First-principles data

compound  symmetry  case  experimental value  functional  remark  theoretical energy band gap [eV]
KZn4(BO3)3  P2/c  -  -  PBE0  -  5.45
2H-tungsten diselenide  -  at the r2SCAN+rVV10 geometry  band gap 1.16 eV (single crystal, indirect, photocurrent spectroscopy)  HSE06  -  1.50
Re4Si7  Cm  -  ReSi1.75 (alloy, triclinic, P1): band gap 0.12 eV (298 K, indirect, optical measurements)  r2SCANh  -  0.38
orthorhombic lanthanum ferrite  Pnma, No. 62  based on the r²SCAN + U crystal structure  -  HISS  -  4.61
PbFe12O19  P63/mmc  on the r2SCAN+U structure  band gap 2.3 eV (n-type electrode)  HSE06  -  2.78
tetragonal mercurous chloride  I4/mmm, No. 139  -  band gap 3.5 eV  LAK  -  2.84
orthorhombic magnesium tetraboride  Pnma, No. 62  -  -  HSE06  -  0.69
chalcopyrite lithium gallium telluride  I-42d, No. 122  at the r2SCAN+rVV10 geometry  band gap 2.41 eV (chalcopyrite, single crystal, 298 K)  HSE06 with spin-orbit coupling  -  2.25
cubic scandium oxide  -  at the r²SCAN equilibrium geometry  band gap 6.0 eV (approximate)  DD-r2SCANH  -  6.69
sulvanite-type copper niobium selenide  -  at the r²SCAN equilibrium geometry  band gap 2.17 eV (powder, diffuse reflectance edge)  r2SCANh  -  2.13
hexagonal K3SmGa3B12S12I  P6322, No. 182  at the r²SCAN equilibrium geometry  optical gap 2.35 eV (diffuse reflectance)  PBE0  4f levels left out  4.17
trigonal calcium iodide  P-3m1, No. 164  at the r2SCAN+rVV10 geometry  band gap 6.0 eV  QSGW  -  6.65
3R-cuprous ferrite  -  -  band gap 1.5 eV (p-type)  r2SCAN+D4  -  0.63
orthorhombic thallium lead iodide  Cmcm, No. 63  at the r2SCAN+rVV10 geometry  band gap 2.3 eV (indirect)  DD-RSH-CAM with spin-orbit coupling  -  2.41
orthorhombic SrMgSnSe4  Fdd2, No. 43  at the r2SCAN+rVV10 geometry  SrMgSnSe4 (orthorhombic): band gap 1.8 eV  CAM-B3LYP  -  5.43
monoclinic strontium selenate  P21/c, No. 14  at the r²SCAN equilibrium geometry  -  HLE17  -  4.56
tetragonal bismuth oxyiodide  -  -  band gap 1.7 eV (matlockite, approximate value)  r2SCAN+rVV10, corrected for spin-orbit coupling  -  1.48
monoclinic K3CdB5O10  P21/c, No. 14  -  -  r2SCANh  -  5.41
monoclinic copper germanium sulfide  -  -  band gap 1.59 eV (exciton photoluminescence)  PBE0  -  2.02
zinc-blende indium arsenide  F-43m, No. 216  at the r2SCAN+rVV10 geometry  band gap 0.35 eV (bulk)  B3LYP  -  0.52
Cs3Bi2Br9  P-3m1  on the r2SCAN+rVV10 structure  optical gap 2.58 eV (layered vacancy-ordered triple perovskite, powder, 300 K, diffuse reflectance)  DD-RSH-CAM with spin-orbit coupling  -  3.16
defect chalcopyrite CdGa2S4  I-4  -  band gap 3.44 eV (single crystal, photoelectric measurements)  LDA  -  2.15
monoclinic tin selenohypodiphosphate  P21/c, No. 14  -  band gap 1.73 eV (single crystal)  HSEsol  -  1.63
AgIO3  Pca21  on the r2SCAN+rVV10 structure  band gap 3.4 eV (approximate value)  B3LYP  -  4.16
1T-titanium ditelluride  -  -  band gap 0 eV (metallic, no gap)  AM05  -  0.00
Ni2SiO4  Fd-3m  -  -  HSE06+D3  D3 may have made this false  4.96
orthorhombic Cs2CdSn3Se8  P212121, No. 19  -  band gap 2.16 eV (orthorhombic)  HSE06+D3  -  1.97
monoclinic sodium hexatitanate  C2/m, No. 12  -  band gap 3.5 eV (powder)  HSE06  -  4.70
monoclinic aluminum bromide  P21/c, No. 14  -  -  r2SCAN0  -  6.47
paraelectric antimony sulfoiodide  -  at the r2SCAN+rVV10 geometry  optical gap 1.95 eV (paraelectric, 300 K, optical absorption edge)  HISS  -  2.52
orthorhombic neodymium(III) telluride  Pnma, No. 62  -  Nd2Te3 (phase not stated): band gap 0.8 eV  r2SCANh  4f levels left out  0.60
scheelite-type lithium lutetium fluoride  -  -  band gap 10.4 eV (scheelite, single crystal)  optB88-vdW  -  7.44